crystal	symmetry	system	method	remark	result	experimental value
Ca₂H₃Br	P-3m1, no. 164	-	r2SCAN+rVV10	-	calculated bandgap 2.09 eV	-
In₂BaP₂	P2₁/m, no. 11	-	r2SCAN+rVV10	-	E_f -0.77 eV/atom	-
Ba₂Cl₄O₄	Pmn2₁, no. 31	-	HSE06	-	calculated minimum direct band gap 6.95 eV	-
CdNa₂Se₂	C2/c, no. 15	-	HSE06	-	calculated minimum direct band gap 2.35 eV; crystallographic density Dx 3.81 g/cm3	-
ThLaS₂	R-3m, no. 166	-	r²SCAN	-	modulus of elasticity in shear 41 GPa; Young's modulus of elasticity 108 GPa	-
KH4Cl5	P4/nmm	-	r2SCAN+rVV10	-	calculated minimum direct band gap 6.10 eV	-
VW3S6Cl2	P3m1	-	r2SCAN+rVV10	-	crystallographic density Dx 6.46 g/cm3; decomposition energy (negative if stable) 37 meV per atom; cohesive energy 5.36 eV/atom	-
TaNa₂SbO₆	Fm-3m, no. 225	-	PBE	-	E_f -2.06 eV/atom	-
AuTm₂Si₃	Imm2, no. 44	-	r²SCAN	4f levels left out	calculated bandgap 0.00 eV	-
Li2Ca2BN3	P63/mmc	-	r²SCAN	-	E_f -0.98 eV/atom	-
cubic HfO₂	Fm-3m, no. 225	without spin polarization	r2SCAN+U	-	average volume per atom 10.8 Å³ per atom	HfO2 (Fm-3m): volume 11.15 Å³/atom (diffraction)
CdNaCsTe₂	I-4m2, no. 119	-	r2SCAN+rVV10	-	average volume per atom 35.6 Å³ per atom	-
ThP2O7	C2/c	-	r2SCAN+rVV10	-	crystallographic density Dx 3.82 g/cm3; decomposition energy (negative if stable) 40 meV per atom; cohesive energy 6.31 eV/atom	ThP2O7 (α, cubic, Pa-3): density 4.06 g/cm³ (powder)
CuNiSrGe₂	I-4m2, no. 119	-	r²SCAN	-	net magnetic moment μ 0.00 μB/atom	-
Hg₂PbI₆	C2/m, no. 12	-	r2SCAN+rVV10	-	E_f -0.43 eV/atom	-
FeAsO₄	I4₁md, no. 109	-	r²SCAN	-	maximum local magnetic moment 3.83 μB; volume magnetization μ0M 0.00 T; magnetic energy difference ΔE = E_other − EFM (lowest-energy other order) -139 meV per magnetic atom	FeAsO4 (P21/c): ordered moment 4.01 μB (for Fe, 4.2 K, time-of-flight neutron powder diffraction)
CrAgNaF₆	C2/c, no. 15	-	r2SCAN+U	-	E_f -2.48 eV/atom	-
Pt₄TmNa	F-43m, no. 216	-	r²SCAN	-	average volume per atom 17.8 Å³ per atom	-
AlMnNd₃S₇	P6₃, no. 173	-	r²SCAN	-	E_f -1.97 eV/atom	-
Fe2Co2Si	R-3m	-	r²SCAN	-	average volume per atom 11.0 Å³ per atom	-
FeMnO₂	P-4m2, no. 115	-	r2SCAN+U	-	crystallographic density Dx 4.70 g/cm3	-
LiEu2MgH6	P4/mmm	-	r²SCAN	-	modulus of elasticity in shear 35.3 GPa; Young's modulus of elasticity 85 GPa	-
MgCO₃	R32, no. 155	-	optB86b-vdW	-	net magnetic moment μ 0.00 μB/atom	-
half-Heusler SnPdTi	-	-	r²SCAN	-	crystallographic density Dx 7.72 g/cm3; decomposition energy (negative if stable) -104 meV per atom; cohesive energy 4.65 eV/atom	-
PdBa	Cmcm, no. 63	-	r2SCAN+rVV10	-	E_f -0.56 eV/atom	-
AgCsCl₂	P3₁21, no. 152	-	HSE06	-	calculated minimum direct band gap 3.88 eV	-
Au₂Pt₂Ca₃	R3, no. 146	-	r²SCAN	-	net magnetic moment μ 0.00 μB/atom	-
Ba₂P₂TeS₅	P-1, no. 2	-	r2SCAN+rVV10	-	first-step mass loss due to S release 2.6 %	-
Hf₇Ge₂O₁₈	P321, no. 150	-	HSE06	-	E_f -3.14 eV/atom	-
Gd₃NaF₁₀	R3, no. 146	-	PBE	-	maximum local magnetic moment 6.82 μB; volume magnetization μ0M 0.44 T; magnetic energy difference ΔE = E_other − EFM (lowest-energy other order) 0.0 meV per magnetic atom	-
Co₂Mg₅O₇	C2/m, no. 12	-	r2SCAN+U	-	calculated minimum direct band gap 3.30 eV	-
BeH₅B	I2₁2₁2₁, no. 24	-	PBE	-	calculated minimum direct band gap 5.62 eV	-